We ran DFT-PBE on willemite-II Si3N4 (space group I-43d) (+3% uniaxial strain along [001]) (remark: doubtful) and found that its hole mass (harmonic mean over directions) is 1.536 m_e. When MgZnSn4O10 (space group Amm2) is calculated with SevenNet-0 (machine-learned potential), the shear modulus (Hill average) is 48.34 GPa, the Young's modulus (Hill average) is 129.3 GPa, the Poisson's ratio (Hill average) is 0.338, the longitudinal speed of sound in a polycrystal is 5.974 km/s, the transverse speed of sound in a polycrystal is 2.956 km/s and the elastic Debye temperature is 413.9 K. When Pb2CaMoO6 (space group Fm-3m) is calculated with DFT-PBEsol (remark: without LO-TO splitting), the top optical phonon is 836 cm-1. In experiments on MoS2 (R3m) at ambient pressure, the volume is 17.73 Å³/atom (diffraction). We ran PET-OMat-S+D3(BJ) (machine-learned potential) on 3R-molybdenum disulfide (pressurized to 1 GPa) and found that its volume is 17.1 Å³/atom. As measured, BaTiO3 (Pm-3m) at ambient pressure has a band gap of 3.41 eV (thermal gap from high-temperature equilibrium conductivity (above 600 C), conductivity minimum vs PO2). When cubic barium titanate (pressurized to 4.5 GPa) is calculated with GW (G₀W₀@PBE), the theoretical band gap is 3.09 eV. When GeSi5N8 (space group R-3m) is calculated with DFT-r2SCAN (remark: doubtful), the hole mass (harmonic mean over directions) is 0.998 m_e. As measured, MgF2 (P42/mnm) at ambient pressure has a volume of 10.87 Å³/atom (diffraction). When tetragonal magnesium fluoride (pressurized to 2.5 GPa) is calculated with DFT-PBEsol, the volume is 10.7 Å³/atom. When CaMg2 (P63/mmc) is measured, a = 6.253, c = 10.143 Å (diffraction). When CaMg2 (space group P63/mmc) is calculated with DFT-PBEsol (remark: doubtful: the k-mesh, or the interpolation on it, may be too coarse), the lattice constant a is 6.228 Å and the lattice constant c is 9.862 Å. When B2 ScAg is calculated with PET-OMat-S (machine-learned potential) (remark: without LO-TO splitting), the top optical phonon is 159 cm-1. When a 2D sheet of ordered Sn0.5Ge0.5S0.5Se0.5 (both in-plane lattice constants changed by +2%) is calculated with DFT-PBEsol, the energy relative to the unstrained cell is 5.605 meV/atom and the mean in-plane stress, positive in tension is 1.042 N/m. We ran DFT (LDA) on N2 Pb1 Zr1 (space group P3m1, No. 156) (pressurized to 3 GPa) and found that its volume is 18.0 Å³/atom. We ran DFT-r2SCAN on ordered Hf0.5Ti0.5N (space group P-6m2, No. 187) and found that its density of states within about 0.2 eV of the Fermi level is 0.275 states/eV per atom. When SnGe2SiO8 (space group Imm2) (at 8 GPa) is calculated with DFT-r2SCAN, the hole mass (harmonic mean over directions) is 1.296 m_e. When a sheet of PbPS3 is calculated with DFT-r2SCAN, the ionization energy is 6.32 eV. When ordered Al0.25Ga0.75P0.25As0.75 (space group Pm, No. 6) is calculated with DFT-PBEsol, the volume is 22.1 Å³/atom. In experiments on SrF2 (Fm-3m) at ambient pressure, the volume is 16.26 Å³/atom (diffraction). We ran DFT-PBE on cubic strontium fluoride (space group Fm-3m, No. 225) (pressurized to 2 GPa) and found that its volume is 16.3 Å³/atom. We ran SevenNet-0+D3(BJ) (machine-learned potential) on Cd1 Ge1 O7 Si1 Sn1 (space group P1, No. 1) ((001) biaxial strain, ε = +1%) and found that its volume is 12.8 Å³/atom. We ran PET-MAD-S 1.6 (machine-learned potential) on Ag1 As1 Cl1 Ni1 (space group R3m, No. 160) (+1.5% biaxial strain in (0001), no Poisson relaxation) and found that its energy relative to the unstrained cell is 3.276 meV/atom and its mean in-plane stress, positive in tension is 1.864 GPa. We ran PET-OMat-S (machine-learned potential) on NbMoRu6 (space group P4/mmm) (+2% biaxial strain in the (001) plane) and found that its energy relative to the unstrained cell is 11.86 meV/atom and its mean in-plane stress, positive in tension is 6.467 GPa. When O2 Pb1 Se1 Zr1 (space group P4/mmm, No. 123) (pressurized to 2.5 GPa) is calculated with DFT-PBEsol, the lowest optical phonon at the zone centre (negative if imaginary) is -201.8 cm⁻¹. We ran PBE+D3(BJ) on TaWSe4 (space group P-3m1) and found that its volume is 20.6 Å³/atom. When WMoSe4 (space group P-6m2) (+2% biaxial strain in the (0001) plane) is calculated with GFN1-xTB (tight binding), the hole mass (harmonic mean over directions) is 0.600 m_e, the energy relative to the unstrained cell is 8.254 meV/atom and the mean in-plane stress, positive in tension is 3.310 GPa. We ran DFT-HSE06 on Hf1 O6 Ti1 Zr1 (space group Imm2, No. 44) and found that its theoretical band gap is 3.21 eV. We ran PET-OMAD-S (machine-learned potential) on osbornite (titanium nitride) ((110) biaxial strain, ε = +2%) and found that its energy relative to the unstrained cell is 12.30 meV/atom and its mean in-plane stress, positive in tension is 10.18 GPa. When Be1 Br1 Cl1 (space group Ima2, No. 46) (-2% [001] uniaxial strain) is calculated with r²SCAN+D3(BJ), the longest distance from Cl to its first shell of neighbours is 2.025 Å and the mean transverse strain is 0.652 %. We ran PET-OMat-S (machine-learned potential) on Ga1 In2 N3 (space group P3m1, No. 156) and found that its energy of formation is -0.08 eV/atom. When ordered Ge0.25Si0.75 (space group R3m, No. 160) is calculated with SCAN, the lowest optical phonon at the zone centre (negative if imaginary) is 89.30 cm⁻¹. We ran DFT-PBEsol on Sn3Hf3N8 (space group Imm2) (on the lattice of Sn3Ge3N8) and found that its mean distance to the nearest neighbour is 2.015 Å and its mean distance from the Hf site to its first shell of neighbours is 2.072 Å. When GaAlInB5N8 (space group Pm) (-2.25% biaxial strain in the (001) plane, other dimensions held) is calculated with DFT-PBEsol, the mean electron mass is 0.98 m_e. We ran PET-OMat-S (machine-learned potential) on CoNi2TeO6 (space group R3) (+1.5% biaxial strain in the (0001) plane) and found that its energy relative to the unstrained cell is 4.605 meV/atom and its mean in-plane stress, positive in tension is 4.492 GPa. We ran EAM (force field) on Ag1 Ti3 (space group Pm-3m, No. 221) ((001) biaxial strain, ε = -2%) and found that its energy relative to the unstrained cell is 3.768 meV/atom and its mean in-plane stress, positive in tension is -1.919 GPa. We ran DFT-PBEsol on Mg1 O4 Sn1 Zn1 (space group Imma, No. 74) (+2.4% biaxial strain in (001), no Poisson relaxation) and found that its mean distance to the nearest neighbour is 2.033 Å, its shortest distance from Zn to its first shell of neighbours is 2.117 Å and its longest distance from Zn to its first shell of neighbours is 2.146 Å.